Computed values

1. Ra₃CaO₄ in C2/m, monoclinic: DFT (r2SCAN) volume 21 Å³ per atom
2. Sc₂Ag₂Zn₁₅ in R3̄m, rhombohedral: DFT (r2SCAN) volume 15 Å³ per atom
3. LiInSi₂O₆ clinopyroxene: hybrid DFT (HSE06) volume 11 Å³ per atom [lab value: volume 11.19 Å³/atom (diffraction)]
4. Ti₃BeP₂ in Pnma, orthorhombic: r2SCAN+rVV10 volume 13 Å³ per atom
5. Ti₂AuAl in P4/mmm, tetragonal: DFT (r2SCAN) volume 16 Å³ per atom
6. RbLuSe₂ in R3̄m, rhombohedral: r2SCAN+rVV10 volume 29 Å³ per atom [lab value: volume 29.06 Å³/atom (153 K, diffraction)]
7. Ta₃Al in Pm3̄n, cubic, no spin: DFT (r2SCAN) volume 17 Å³ per atom
8. SmCuIn in P6̄2m, hexagonal: DFT (r2SCAN) volume 22 Å³ per atom
9. Zn2SnS4 in I-42m: hybrid DFT (HSE06) volume 23 Å³ per atom
10. Sc3ZrO in P63/mmc: DFT (r2SCAN) volume 20 Å³ per atom
11. Cu₁₆Mg₇PdGe₈Te₃₂ in I4̄2m, tetragonal: r2SCAN+rVV10 volume 28 Å³ per atom
12. CuGaGeS3 in P1, no spin: DFT (r2SCAN) volume 22 Å³ per atom
13. Pt2MnAl in I4/mmm: DFT (r2SCAN) volume 15 Å³ per atom
14. Co₇NiSi₁₆ in Fm3̄m, cubic: DFT-PBEsol volume 13 Å³ per atom
15. CaCu₂Zn₃ in P6/mmm, hexagonal: DFT (r2SCAN) volume 16 Å³ per atom
16. wolframite-type GaTaO4 in P2/c: hybrid DFT (HSE06) volume 11 Å³ per atom
17. LiEuCu2As2 in P-3m1: DFT (r2SCAN) volume 17 Å³ per atom
18. RuIn₁₅As₁₆ in I4̄3m, cubic: r2SCAN+rVV10 volume 28 Å³ per atom
19. Zr₄C₃ in C2/m, monoclinic: DFT (r2SCAN) volume 15 Å³ per atom
20. AgSbSe₃ in C2/m, monoclinic: r2SCANh volume 27 Å³ per atom
21. CuNb₈Mo₃O₃₀(O₂) in P1, triclinic: DFT (r2SCAN) volume 14 Å³ per atom
22. Pb31SnSe32 in Pm-3m: r2SCAN+rVV10 volume 29 Å³ per atom
23. Mn₅Si₃O₁₂ in I4₁/a, tetragonal: r2SCAN+U volume 10 Å³ per atom [lab value: Mn5Si3O12 (Ia-3d): volume 10.40 Å³/atom (diffraction)]
24. MgZn2Se3 in Cc: hybrid DFT (HSE06) volume 24 Å³ per atom